HSE06 hybrid DFT predicts that the (10-10) surface of ScZrSnC (space group P63mc) (11.6 Å film) has a calculated band gap of 0.00 eV. DFT (PBEsol) gives a (010) slab of NiYb (about 10 Å thick, with Ag for the outermost Ni) a mean distance to the nearest neighbour of 2.655 Å, a height between the outermost atoms of 8.323 Å and a distance from a replaced site to the nearest atom of the rest of the film of 2.706 Å. HSEsol gives Nb3Au (space group P4/mmm) a density of states within about 0.4 eV of the Fermi level of 0.744 states/eV per atom. DFT (PBEsol) predicts that the (10-11) face of FeRh4Si2 (space group R-3m, rhombohedral) (3.5 Å film) has a surface energy of 2.26 J/m2. SOGGA11 predicts that a neutral O vacancy (next to 1 Nb and 2 Zr) in ZrNbNO3 (space group P21) (24-atom cell, from the pure elements) (remark: doubtful: it includes the strain energy of another functional's geometry) has a formation energy of 4.58 eV. Experimentally, undoped ScNbO4 (monoclinic wolframite-type, P2/c) has a band gap of 4.8 eV (powder, UV-vis diffuse reflectance). HSE06 hybrid DFT gives a Ru dopant on a Sc site in wolframite-type ScNbO4 (1 in 4) a calculated widest gap near the Fermi level of 2.184 eV, a calculated gap between filled and empty levels of 2.184 eV, a net spin moment of the cell of 1 μB and a largest spin moment on one atom of 0.727 μB. MS0 predicts that ZnHg3Ge2Te8 (space group C2) (remark: doubtful: it includes the strain energy of another functional's geometry) has an energy of mixing from Hg2GeTe4 and Zn2GeTe4 in the I-4 structure of 6.516 meV/atom. r2SCAN+D3(BJ) predicts that the (10-10) face of Mg3Y3IrPt2 (space group P-62m, hexagonal) (6.3 Å film) (remark: doubtful) has a density of states within about 0.2 eV of the Fermi level of 0.633 states/eV per atom. r2SCAN meta-GGA predicts that neutral antisite Co on the Ni sublattice (site 1 of 2) in CoNi2CuAl4 (space group P4mm, tetragonal) (32-atom cell) has a density of states within about 0.4 eV of the Fermi level of 0.303 states/eV per atom, a spin polarisation near the Fermi level of 7.75 %, a net spin moment of the cell of 3.763 μB and a largest spin moment on one atom of 1.103 μB. PET-OMat-S (machine-learned potential) predicts that SrCo2GeP (space group I4mm, tetragonal) has a shear modulus (Hill average) of 38.47 GPa, a Young's modulus (Hill average) of 97.97 GPa, an elastic constant C11 of 156.2 GPa, an elastic constant C12 of 40.48 GPa, an elastic constant C13 of 60.46 GPa and an elastic constant C33 of 67.05 GPa. r2SCAN+D3(BJ) gives TeS (space group P212121, orthorhombic) a lattice constant a of 6.636 Å, a lattice constant b of 7.487 Å and a lattice constant c of 10.46 Å. vdW-DF2 gives V5W3Pd4 (space group I4mm, tetragonal) (remark: doubtful: it includes the strain energy of another functional's geometry) an energy of mixing from V2Pd and W2Pd in the P4/nmm structure of 24.98 meV/atom. r2SCAN+D3(BJ)-ATM gives InGaAsSb (space group Cm, monoclinic) a calculated gap between filled and empty levels of 0.000 eV. r2SCAN meta-GGA predicts that Ti substituting for Cu in Cu3AsS4 (space group P-43m) (1 in 12) has a lattice constant a of 5.316 Å, a mean distance from the doped site to its 4 nearest neighbours of 2.269 Å and a change in volume per atom of 3.231 %. HSE06 hybrid DFT predicts that the (100) face of CaCu2GeSe4 (space group I-42m, tetragonal) (12.2 Å film) has a mean distance to the nearest neighbour of 2.428 Å, a distance between the film's outermost nuclei of 11.94 Å and a shortest distance between two atoms of 2.343 Å. DFT (PBEsol) gives a Bi dopant on a Sc site (site 2 of 2) in Sc3Hf2ZrN6 (space group C2/m, monoclinic) (1 in 12) a substitution energy of 7.83 eV. rVV10 predicts that TiGeTe6 (space group C2/m, monoclinic) has a formation energy of -0.25 eV/atom. r2SCAN+rVV10 gives HfSeTe (space group Cm, monoclinic) (remark: doubtful: the average over energy may be far from the value at the Fermi level itself, and can even change the other way) a density of states within about 0.4 eV of the Fermi level of 0.140 states/eV per atom. SevenNet-0 (machine-learned potential) gives a neutral Pt-on-B antisite in CaPt3B (space group P-6m2) (30-atom cell, from the pure elements) a formation energy of 1.65 eV. r2SCAN+SOC predicts that Hf2Zr7 (space group P-62m, hexagonal) (remark: doubtful: it includes the strain energy of another functional's geometry) has a formation energy of 0.02 eV/atom. r2SCAN meta-GGA gives a neutral Pt vacancy in TaRu2Pt (space group P4/mmm) (32-atom cell) a density of states within about 0.4 eV of the Fermi level of 0.756 states/eV per atom. PET-OMat-S (machine-learned potential) gives KRb3CdP2 (space group R3m, rhombohedral) a shear modulus (Hill average) of 6.00 GPa, a Young's modulus (Hill average) of 15.75 GPa, a highest zone-centre vibration of the computed cell of 323.4 cm⁻¹, an energy of mixing from Rb4CdP2 and K4CdP2 in the R-3m structure of 5.548 meV/atom, a Poisson's ratio (Hill average) of 0.314 and a longitudinal speed of sound in a polycrystal of 2.830 km/s. r2SCAN meta-GGA gives neutral antisite Ca on the Rh sublattice in CaRh3O4 (space group Pm-3n, cubic) (32-atom cell) a mean outward shift of the defect site's first shell of neighbours of 0.133 Å and a largest shift of a host atom of 0.133 Å. DFT (PBEsol) predicts that a Nb dopant on a Ta site in TaMnIr2 (space group P4/mmm, tetragonal) (1 in 8) has a density of states within about 0.4 eV of the Fermi level of 0.746 states/eV per atom, a spin polarisation near the Fermi level of -29.97 %, a net spin moment of the cell of 14.36 μB and a largest spin moment on one atom of 2.065 μB.